DFT results

- Hg8S6SeTe in R3m: r2SCAN meta-GGA calculated energy band gap 0.0 eV
- RuCuAl4 in R-3m: MACE-MPA-0 (machine-learned potential) G_H 39.32 GPa, Hill-averaged Young's modulus 104.4 GPa, C11 155.9 GPa, C12 72.38 GPa, C13 68.34 GPa, C33 179.8 GPa
- Ta4Mo in R-3m: MACE-MPA-0 (machine-learned potential) (remark: without LO-TO splitting) top zone-centre optical mode 177 1/cm
- Ga2Al2PAs3 in P3m1: GGA-PBEsol lowest optical phonon frequency at Γ (imaginary shown as negative) 51.54 1/cm, Tr(κ_L)/3 at 300 K 26.27 W m⁻¹ K⁻¹, lattice thermal conductivity perpendicular to the c axis at 300 K 30.98 W m⁻¹ K⁻¹, c-axis κ_lat at 300 K 16.83 W m⁻¹ K⁻¹, directionally averaged lattice thermal conductivity at 300 K without isotope scattering 26.54 W m⁻¹ K⁻¹
- TiMo2SiC4 in P3m1: HSE06 hybrid DFT formation energy 0.1 eV atom⁻¹
- Al2CTe in I-42d: r2SCAN meta-GGA electron band mass 0.29 m_e
- Ag2Al in C2/m: r2SCAN meta-GGA lattice constant a 10.39 angstrom, unit-cell parameter b 2.945 angstrom, c 6.783 angstrom, mass per unit volume 8.108 g/cm^3, average nearest-neighbour interatomic distance 2.787 angstrom, conventional-cell β 106.6 degrees; vs experiment: Ag2Al (Mg type (hP2), P63/mmc): density = 8.12 g/cm³
- barium fluorozirconate in Fm-3m: DFT-LDA G_H 16.18 GPa, Hill-averaged Young's modulus 43.93 GPa, C11 135.4 GPa, C12 9.64 GPa, C44 3.25 GPa
- WMo in P21/m: EAM (force field) volume 16 Å3/atom
- In3Ga2As4Sb in R3m, +2% biaxial strain in the (0001) plane, other dimensions held: r2SCAN meta-GGA lowest optical phonon frequency at Γ (imaginary shown as negative) 31.11 1/cm
- Ti6Al2O in Fm-3m: MS1 formation energy -0.9 eV atom⁻¹
- Pb2AlTaO6 in Pmm2: MS-PBEl hole effective mass (harmonic mean over directions) 0.476 m_e
- LiCdPTe4 in I-4, -1.6% uniaxial strain along [110]: PET-OMat-S (machine-learned potential) (remark: without LO-TO splitting) top zone-centre optical mode 340 1/cm
- GaAl3N4 in Amm2: GGA-PBEsol calculated energy band gap 3.1 eV; vs experiment: GaAl3N4 (alloy, P63mc): band gap = 5.2 eV (film, doped, 295 K, photoluminescence)
- fluorite cerium(IV) oxide, -2.4% biaxial strain in the (001) plane: PET-OMat-S (machine-learned potential) volume 13 Å3/atom; vs experiment: unstrained CeO2 (Fm-3m): volume = 13.19 Å³/atom (295 K, diffraction)
- RhB in Immm: r2SCAN+SOC D(E) averaged from about 0.2 eV below to about 0.2 eV above E_F 0.400 states/eV per atom, mean magnitude of the group velocity on the Fermi surface 3.825 10⁵ m/s
- Zr4AuGa in I422: r2SCAN meta-GGA lattice constant a 6.792 angstrom, c 5.402 angstrom, mass per unit volume 8.416 g/cm^3, average nearest-neighbour interatomic distance 2.838 angstrom, mean Au–neighbor distance (2 nearest neighbors) 2.701 angstrom
- Sr3Ca3GeS8 in R-3m: SevenNet-0 (machine-learned potential) bulk modulus B 51 GPa
- SrMgSe2 in R-3m, +1.5% biaxial strain in the (0001) plane: PBEsol0 calculated energy band gap 3.5 eV
- GaB4N4P in R3m: r2SCAN meta-GGA lowest optical phonon frequency at Γ (imaginary shown as negative) 140.0 1/cm
- SbAlO3 in R3m: r2SCAN meta-GGA static dielectric constant 16
- MgCd3S3Se in Cm: PET-OMAD-S (machine-learned potential) S-wave velocity of the polycrystalline material 1.873 km/s, Debye temperature Θ_D from the average sound velocity 215.0 K
- Pb2CaBiBr2Cl in P4/mmm: PET-OMAD-S (machine-learned potential) bulk modulus B 32 GPa
- scheelite-type calcium molybdenum oxide in I41/a: r2SCAN-L volume 13 Å3/atom; vs experiment: volume = 12.99 Å³/atom (298 K, diffraction)